DFT results

## fcc copper
r2SCAN meta-GGA results
c44: 89.86 GPa
VRH Poisson's ratio: 0.342
aggregate compressional wave velocity V_P: 5.077 km/s
transverse acoustic velocity v_T in polycrystalline form: 2.488 km/s
Θ_D (elastic): 368.8 K
experiment: C44 75 GPa (single crystal, 300 K), Poisson's ratio 0.36 (>99.95% purity), longitudinal speed of sound 5.01 km/s (298 K), transverse speed of sound 2320 m/s (A1 (fcc)), Debye temperature 315 K (3-layer polytype, calorimetric, Debye curve fitted where Cm = half of 3R)

## trigonal MgCu3O4 in P3m1, No. 156
DFT (PBEsol) results
DOS near E_F (about ±0.4 eV): 0.853 states/eV per atom

## hexagonal Bi2GaInO6 in P-6m2, No. 187
DFT (PBEsol) results
calculated E_g^dir: 1.899 eV

## orthorhombic Sc3FeSi2 in Pnma, No. 62
DFT (PBE) results
calculated lowest unoccupied minus highest occupied band energy on the Brillouin-zone sampling grid (can exceed the band gap, 0 if smaller than 0.1 eV): 0.00 eV

## trigonal WMoCSi in P3m1, No. 156, biaxial ε_∥ = -2%, (0001) plane
DFT (PBE) results
volume per atom: 12 Å³/atom

## Bi2Se2Te, atomically thin sheet, -0.8% equibiaxial in-plane strain
r2SCAN meta-GGA results
CBM depth below vacuum: 4.5 eV

## Cs3RbLi2In2Cl12 in R3m
r2SCAN meta-GGA results
lattice constant a: 7.299 Å
length of lattice vector c: 36.19 Å
density: 3.440 g/cm^3
mean nearest-neighbour distance: 2.755 Å

## beta-tridymite silicon(IV) oxide, biaxial ε_∥ = -3%, (11-20) plane
PBE+D4 results
remark: doubtful
reciprocal of the direction-averaged inverse hole effective mass: 1.488 mₑ

## rhombohedral trilithium hexahydroaluminate in R-3, No. 148, uniaxial strain ε = +1% along [0001]
PBE+D3(BJ) results
electron effective mass m*: 0.65 mₑ

## tetragonal Fe2Co2Ni3 in I4mm, No. 107
PET-OMat-S (machine-learned potential) results
remark: without LO-TO splitting
highest phonon wavenumber at q = 0 (without LO–TO splitting): 291 1/cm

## monoclinic Zr2CN in C2/m, No. 12, biaxial ε_∥ = +1.2%, (001) plane
PET-MAD-S 1.6 (machine-learned potential) results
volume per atom: 13 Å³/atom

## trigonal Se in P3221
r2SCAN+D4 results
remark: doubtful: it relaxed to a cell whose proportions differ from the given one's by over 8%
calculated E_g^dir: 1.313 eV
experiment: smallest direct gap 1.95 eV (at an unstated temperature)